Formula  Symmetry  Case  Theory  Remark  Calculated minimum direct band gap [eV]  experiment
In₃AlO₆  R3, rhombohedral  (0001) biaxial strain, ε = -3.6%  GW (G₀W₀@PBEsol)  -  3.622  -
In4SbAs3  P-43m  -  r2SCANh  doubtful: the run may have ended in a false, metastable or unconverged electronic or spin state  0.212  -
ZnTe  P6₄22, hexagonal  (0001) biaxial strain, ε = +0.75%  LDA  -  0.428  unstrained ZnTe (F-43m): band gap = 2.26 eV (298 K)
Si₃Ge₅  Cm, monoclinic  (001) biaxial strain, ε = +0.5%  GW (G₀W₀@PBE)  -  0.704  -
alpha-Al₂O₃  R-3c, rhombohedral  -  HSE06@PBE  -  7.977  band gap = 9.1 eV (corundum, 300 K, normal-incidence specular reflectance)
CaF₂  Pmc2₁, orthorhombic  shear strain of +3.38% between the [100] and [010] directions  HSE06@PBE  -  8.926  unstrained CaF2 (fluorite, Fm-3m): smallest direct gap = 11.7 eV (single crystal, Γ15-Γ1 interband transition, above exciton peak, reflection spectra)
CuAu-I ordered InGaAs2  P-4m2  -  HSE  -  0.397  Ga0.5In0.5As (alloy, F-43m): band gap = 0.72 eV (polycrystal, 300 K, direct, n = 5e16 to 2.5e18 cm-3, photoconductivity)
GaScN2  Cm  on the lattice of GaAlN2  GGA-PBEsol  -  3.162  -
double perovskite Cs₂KBiCl₆  -  -  HSE  -  5.004  optical gap = 3.35 eV (powder, diffuse reflectance)
YSc2In2N5  Immm  +1.6% biaxial strain in the (001) plane  HSEsol  -  1.887  -
h-BN-type MgO  -  +1.5% uniaxial strain parallel to [0001]  GW (G₀W₀@PBE)  -  5.368  unstrained MgO (Fm-3m): band gap = 7.8 eV (direct)
Pb2SbBr  P3m1  +1.5% biaxial strain in the (0001) plane, other dimensions held  GGA-PBE  -  0.681  -